Computed values

InGa6P4Sb3 [Cm], +1.5% uniaxial strain parallel to [010] by WC => volume 24.5 Å³ per atom
Sc2FeCo3 [R-3m], (0001) biaxial strain, ε = -0.8% by GGA-PBEsol => volume 12.9 Å³ per atom
C7H3F2P [P2_1/m] by HSE06+D3(BJ) (remark: doubtful: the cell isn't fully relaxed) => volume 13.2 Å³ per atom
Bi2AsSeCl [I-4m2], pressurized to 0.5 GPa by TPSS => volume 27.5 Å³ per atom
MgHg2Zn2Se5 [I-4m2] by r²SCAN => volume 26.0 Å³ per atom
MoNbCN [C2/m] by r²SCAN => volume 10.8 Å³ per atom
Hf2Mo3 [R-3m] by HSE => volume 17.6 Å³ per atom
Ni6Al [R-3] by GGA-PBEsol => volume 10.8 Å³ per atom
ordered Al0.75Ga0.25 [Pm-3m] by HSE => volume 16.6 Å³ per atom
ZnSnBi2 [Pmmn], -1% uniaxial strain parallel to [001] by GGA-PBEsol => volume 26.5 Å³ per atom
BaHfAsPO8 [Cm], (100) biaxial strain, ε = +2.4% by r²SCAN => volume 15.8 Å³ per atom
NiSi [C2/m] by BEEF-vdW => volume 12.3 Å³ per atom [experiment: NiSi (Pnma): volume = 12.15 Å³/atom (diffraction)]
Cs2LiNF6 [Fm-3m], pressurized to 9 GPa by HSE => volume 13.1 Å³ per atom
A15 Cr3Ge, +0.5% uniaxial strain parallel to [111] by r²SCAN => volume 11.7 Å³ per atom
Ni6PtPd [Cm] by GGA-PBEsol => volume 11.6 Å³ per atom
Ta3Os [Pm-3n], -1.5% uniaxial strain parallel to [110] by MACE-MPA-0 (machine-learned potential) => volume 16.8 Å³ per atom
Au2Ag3 [R-3m] by EAM (force field) => volume 16.8 Å³ per atom
CoAl8 [I4/mmm] by r²SCAN => volume 14.8 Å³ per atom
Li2SiSe3 [Cc] by PET-OMat-S+D3(BJ) (machine-learned potential) => volume 21.9 Å³ per atom
MoCr2C [Cmcm], +1.5% uniaxial strain parallel to [100] by PET-OMat-S (machine-learned potential) => volume 10.7 Å³ per atom
La6BiSbS6 [Cm] by GGA-PBEsol => volume 32.6 Å³ per atom
Ba2TiRuO6 [I4/mmm] by r²SCAN => volume 12.8 Å³ per atom
Ca4RhSn3 [Pmm2] by SevenNet-l3i5 (machine-learned potential) => volume 29.0 Å³ per atom
Cd2SnSe3S [Cm] by r²SCAN => volume 29.2 Å³ per atom